[DFT-r2SCAN] Sc3Tl2InS6 (space group C2/m) (remark: without LO-TO splitting): ω_max(Γ) = 312 cm^-1
[DFT-PBEsol] tetragonal CSi11 (space group No. 115): D(E) averaged from about 0.4 eV below to about 0.4 eV above EF = 0.071 states/eV per atom
[DFT-PBEsol] tetragonal In4P3Sb (space group No. 121): bulk modulus B = 60 GPa
[DFT-PBEsol] rhombohedral Zn3Ge5 (space group No. 166): lowest Γ-point phonon frequency excluding acoustic modes (imaginary reported as negative) = -49.17 cm^-1
[DFT-PBEsol] orthorhombic Rb2CuAuC4 (space group No. 47): heat of formation = 0.33 eV atom⁻¹
[LAK] tetragonal AgSc2In (space group No. 123): D(E) averaged from about 0.2 eV below to about 0.2 eV above EF = 0.808 states/eV per atom
[QSGW] Te (space group P3121), +1% uniaxial strain along [0001]: calculated electronic band gap = 1.06 eV [measured: unstrained Te (hexagonal, P3121): band gap 0.32 eV (electrical conductivity)]
[DFT-r2SCAN] chalcopyrite magnesium silicon arsenide, +1.5% biaxial strain in the (001) plane: calculated electronic band gap = 1.40 eV [measured: unstrained MgSiAs2 (I-42d): band gap 1.83 eV]